ScAl4BN6 in P3m1 by optB88-vdW (remark: doubtful: it includes the strain energy of another functional's geometry) => E_f -1.48 eV/atom
2H-SiC in P63mc, -1% uniaxial strain along [11-20] by EDIP (force field) => strain energy E_s 1.289 meV atom⁻¹, stress along the uniaxial loading direction (positive for tension) -3.972 GPa
δ-vanadium(III) nitride by DFT-PBE => E_f -0.93 eV/atom [measured: formation enthalpy -217.3 kJ/mol, or -1.126 eV/atom (B1)]
rocksalt hafnium(III) nitride in Fm-3m, -3% uniaxial strain along [001] by DFT (LDA) => D(E) averaged from about 0.2 eV below to about 0.2 eV above E_F 0.295 states/eV per atom, Fermi velocity averaged over the Fermi surface 10.97 10⁵ m/s
Ca2TiTaO6 in P4/mmm by DFT (r2SCAN) => D(E) averaged from about 0.2 eV below to about 0.2 eV above E_F 0.205 states/eV per atom
copper(I) gallium oxide in P3m1, at 4 GPa by DFT-PBE => volumetric change -3.555 %
Pb3GeSi6 in R3m by r²SCAN+SOC (remark: doubtful: it includes the strain energy of another functional's geometry) => E_f 0.33 eV/atom
anatase TiO2 in I41/amd by MACE-MPA-0 (machine-learned potential) => cell volume per atom 11.8 Å³ per atom [measured: volume 11.36 Å³/atom (diffraction)]
La2Ag17 in R-3m by r²SCAN+SOC (remark: doubtful: it includes the strain energy of another functional's geometry) => E_f -0.10 eV/atom
Hg4SSe2Te in P3m1 by Stillinger-Weber (force field) => Hill-averaged shear modulus G_H 17.23 GPa, Hill-averaged Young's modulus 46.45 GPa, single-crystal elastic constant C11 72.55 GPa, single-crystal elastic constant C12 39.95 GPa, single-crystal elastic constant C13 37.72 GPa, single-crystal elastic constant C33 82.24 GPa
LuAl2GaO6 in R3 by PBE+D3(BJ) => cell volume per atom 10.1 Å³ per atom
HfSi4C3Ge2 in R3m by DFT (LDA) (remark: doubtful: it includes the strain energy of another functional's geometry) => E_f 0.03 eV/atom
TiTa2NbCo8 in R3m by MACE-MPA-0 (machine-learned potential) => Hill-averaged shear modulus G_H 73.68 GPa, Hill-averaged Young's modulus 199.1 GPa, single-crystal elastic constant C11 325.5 GPa, single-crystal elastic constant C12 173.8 GPa, single-crystal elastic constant C13 168.2 GPa, single-crystal elastic constant C33 335.5 GPa
diamond-cubic Ge in Fd-3m, at 1.5 GPa by PBEsol0 => calculated band gap 1.47 eV
Pt2PdNiSi4 in Pm, +2% biaxial strain in the (001) plane by DFT-PBEsol => D(E) averaged from about 0.2 eV below to about 0.2 eV above E_F 0.244 states/eV per atom, strain energy E_s 9.250 meV atom⁻¹, mean in-plane normal stress in the tension-positive convention 5.206 GPa
Sr6SiGeO2 in Pmma, +1.6% biaxial strain in the (001) plane by SevenNet-0 (machine-learned potential) => strain energy E_s 2.860 meV atom⁻¹, mean in-plane normal stress in the tension-positive convention 1.066 GPa
potassium hexabromoselenate(IV) in Fm-3m, -2% uniaxial strain along [110] by DFT (LDA) => strain energy E_s 1.201 meV atom⁻¹, stress along the uniaxial loading direction (positive for tension) -0.666 GPa
InPN2 in P3m1 by DFT-PBEsol => D_calc 5.011 g/cm3, nearest-neighbor distance averaged over all atoms 1.802 Å, unit-cell edge length a 2.972 Å, unit-cell parameter c 7.530 Å, average first-shell bond length around the P site 1.544 Å
NbWHf2O8 in Cm by PET-OMat-S (machine-learned potential) (remark: doubtful: it relaxed to a cell whose proportions differ from the given one's by over 8%) => Hill-averaged shear modulus G_H 37.32 GPa, Hill-averaged Young's modulus 104.8 GPa, ν_VRH 0.404, longitudinal acoustic velocity (polycrystalline average) 5.545 km s⁻¹, transverse sound velocity v_t of the polycrystalline aggregate 2.225 km s⁻¹, Θ_D (elastic) 311.4 K
PtPdSi2 in P21/m, -3% biaxial strain in the (001) plane by DFT-PBEsol => cell volume per atom 14.3 Å³ per atom
RuNi in P4/mmm, +1.5% uniaxial strain along [100] by DFT-PBEsol (remark: without LO-TO splitting) => maximum zone-center phonon frequency (no LO-TO splitting) 243 cm^-1
cobaltous chloride, 2D form, +2.4% biaxial strain in its plane by DFT (LDA) => lowest zone-center optical phonon frequency (negative if imaginary) 153.6 cm^-1
alpha-caustic soda in Cmcm, +4.5% biaxial strain in the (001) plane, other dimensions held by DFT-PBEsol => effective mass of electrons 0.48 m₀
gallium monotelluride, 2D form, +0.75% biaxial strain in its plane by DFT (LDA) => electron affinity 4.01 eV
perovskite caesium calcium fluoride by DFT-PBE => E_f -3.47 eV/atom
BeZnS2 in R3m, +3% biaxial strain in the (0001) plane by DFT (LDA) => effective mass of electrons 0.42 m₀
Cs2Ge2Cl3Br3 in Cm by HSE06@PBE => calculated band gap 1.29 eV
AuAgZn2 in Fm-3m by DFT-PBE => cell volume per atom 16.1 Å³ per atom [measured: volume 15.60 Å³/atom (diffraction)]
Hf2WRuN4 in Pmmm by PET-OMat-S (machine-learned potential) => lowest zone-center optical phonon frequency (negative if imaginary) -133.9 cm^-1
SiSn in P63/mmc by r²SCAN+D3(BJ)-ATM => longitudinal acoustic velocity (polycrystalline average) 4.441 km s⁻¹, transverse sound velocity v_t of the polycrystalline aggregate 2.264 km s⁻¹, Θ_D (elastic) 268.7 K
ZrSnS2Se2, 2D form, +2% uniaxial strain along a shortest lattice vector by HSE03 (remark: doubtful) => electron affinity 6.19 eV
GaIn2BSb4 in Pm by vdW-DF-cx => D(E) averaged from about 0.2 eV below to about 0.2 eV above E_F 0.119 states/eV per atom